{"compound": "NiAgCu4", "space_group": "Pm", "method": "SevenNet-l3i5 (machine-learned potential)", "remark": "without LO-TO splitting", "highest Γ-point phonon frequency [cm⁻¹]": 253}
{"compound": "Co3NiCu4", "space_group": "C2", "system": "+1% biaxial strain in the (100) plane", "method": "DFT (PBEsol)", "maximum distance from Ni to its first-shell neighbors [Å]": 2.529, "strain perpendicular to the (100) plane [%]": -0.646}
{"compound": "cubic SrTiO3", "space_group": "Pm-3m", "method": "HSE06 hybrid DFT", "theoretical direct band gap [eV]": 3.622, "expt.": "smallest direct gap 3.74 eV (photoelectrolysis quantum efficiency)"}
{"compound": "tetragonal CaYPS", "space_group": "P4/mmm", "method": "DFT (PBEsol)", "theoretical electronic band gap [eV]": 0.00}
{"compound": "rhombohedral Cd5Ga3", "space_group": "R-3m", "method": "DFT (PBEsol)", "remark": "doubtful", "lattice parameter c [Å]": 13.90}
{"compound": "L12 AgAu3", "system": "ε_biax = +1% in the (001) plane", "method": "DFT (PBE)", "DOS within ~0.2 eV of E_F [states/eV per atom]": 0.258, "average v_F [10⁵ m/s]": 10.11}
{"compound": "trigonal InGaN2", "space_group": "P3m1", "system": "uniaxial [0001] strain of -0.5%", "method": "HSE06@PBE", "theoretical electronic band gap [eV]": 1.31, "expt.": "In0.5Ga0.5N (alloy, wurtzite, P63mc): band gap 1.75 eV (film, 295 K, optical absorption)"}
{"compound": "tetragonal Ba2SnTiO6", "space_group": "P4/mmm", "method": "DFT (PBE)", "average electron effective mass [mₑ]": 0.29}
{"compound": "monoclinic NaCrO2", "space_group": "C2/m", "system": "under an applied pressure of 12 GPa", "method": "PBE+U", "largest single-site spin moment (m_max) [μ_B]": 2.429}
{"compound": "Y3GaN4", "space_group": "R-3m", "method": "SevenNet-0 (machine-learned potential)", "elastic stiffness c44 [GPa]": 67.63, "Poisson's ratio ν_H in the Hill approximation": 0.371, "longitudinal wave velocity of the polycrystalline aggregate [km/s]": 5.976, "S-wave velocity of the polycrystalline material [km/s]": 2.703, "Debye temperature from elastic constants [K]": 380.7}
{"compound": "orthorhombic Ga3AlAs3Sb", "space_group": "Pmm2", "method": "GFN1-xTB (tight binding)", "bulk modulus K [GPa]": 59}
{"compound": "2H-WSe2", "space_group": "P63/mmc", "method": "PBEsol0", "theoretical electronic band gap [eV]": 1.97, "expt.": "band gap 1.2 eV (n-type)"}
{"compound": "orthorhombic HfVMn", "space_group": "Imma", "system": "uniaxial [001] strain of -1%", "method": "DFT (PBE)", "maximum distance from Hf to its first-shell neighbors [Å]": 3.098, "average transverse strain [%]": 0.368}
{"compound": "D019 MgCd3", "space_group": "P63/mmc", "method": "DFT (PBE)", "remark": "without LO-TO splitting", "highest Γ-point phonon frequency [cm⁻¹]": 181}
{"compound": "rhombohedral BiSb3Te6", "space_group": "R3m", "method": "PBE+D3(BJ)", "E_form [eV per atom]": -0.15}
{"compound": "monoclinic AuInBr4", "space_group": "C2/m", "method": "PET-OMat-S+D3(BJ) (machine-learned potential)", "remark": "without LO-TO splitting", "highest Γ-point phonon frequency [cm⁻¹]": 183}
{"compound": "B11 TiCu", "method": "DFT (PBE)", "remark": "without LO-TO splitting", "highest Γ-point phonon frequency [cm⁻¹]": 298}
{"compound": "cubic KScTi2O6", "space_group": "Fm-3m", "method": "GW (G₀W₀@PBE)", "theoretical electronic band gap [eV]": 2.38}
{"compound": "K4CdP2", "space_group": "R-3m", "method": "PET-OMat-S (machine-learned potential)", "minimum optical phonon frequency ω_min at the Γ point (imaginary modes negative) [cm⁻¹]": 49.31}
{"compound": "hexagonal HgBe2S3", "space_group": "P63mc", "method": "DFT (PBE)", "elastic stiffness c13 [GPa]": 42.17, "elastic stiffness c33 [GPa]": 186.1, "elastic stiffness c44 [GPa]": 34.70}
{"compound": "orthorhombic Cs2Pb2ClBr5", "space_group": "Fmm2", "system": "ε_biax = -1.6% in the (010) plane", "method": "DFT (PBEsol)", "theoretical electronic band gap [eV]": 1.59}
{"compound": "orthorhombic MnCoB4", "space_group": "Pmm2", "system": "ε_biax = -1.2% in the (001) plane", "method": "DFT (PBEsol)", "cell volume per atom [Å3/atom]": 7.4}
{"compound": "Cd3S2Se", "space_group": "C2", "method": "MACE-MPA-0+D3(BJ) (machine-learned potential)", "remark": "doubtful", "E_form [eV per atom]": -0.59}
{"compound": "monoclinic MoSeTe", "space_group": "Pm", "system": "ε_biax = -0.8% in the (001) plane", "method": "rev-vdW-DF2", "maximum distance from Se to its first-shell neighbors [Å]": 2.560, "strain perpendicular to the (001) plane [%]": 0.403}
{"compound": "A-Gd2O3", "method": "MACE-MPA-0 (machine-learned potential)", "cell volume per atom [Å3/atom]": 14.4, "expt.": "Gd2O3 (Ia-3): volume 15.70 Å³/atom (diffraction)"}
{"compound": "tetragonal Mn3Se2", "space_group": "P4mm", "method": "DFT (PBE)", "remark": "doubtful", "cell volume per atom [Å3/atom]": 17.6}
{"compound": "InSe", "system": "ultrathin sheet, uniaxial Δa/a_0 = +1%, with a the shortest lattice vector", "method": "CHGNet 0.3.0 (machine-learned potential)", "strain energy [meV/atom]": 0.190, "2D uniaxial stress σ (positive in tension) [N/m]": 0.101}
{"compound": "monoclinic LuZrPtAu3", "space_group": "Cm", "system": "under an applied pressure of 16 GPa", "method": "revPBE", "total density of states (TDOS) at E_F [states/eV per atom]": 0.339}
{"compound": "Co3ZnSi5", "space_group": "P3m1", "method": "GFN1-xTB (tight binding)", "cell volume per atom [Å3/atom]": 14.0}
{"compound": "TlBi2", "space_group": "P6/mmm", "method": "DFT (PBE)", "minimum optical phonon frequency ω_min at the Γ point (imaginary modes negative) [cm⁻¹]": 34.43}
{"compound": "orthorhombic Nb2Se5", "space_group": "Pmmn", "method": "DFT (PBEsol)", "cell volume per atom [Å3/atom]": 29.1}
{"compound": "SiC", "space_group": "P3m1", "system": "+1.2% biaxial strain in the (10-10) plane", "method": "PET-MAD-S 1.6 (machine-learned potential)", "strain energy [meV/atom]": 4.429, "average in-plane stress (tensile positive) [GPa]": 5.735}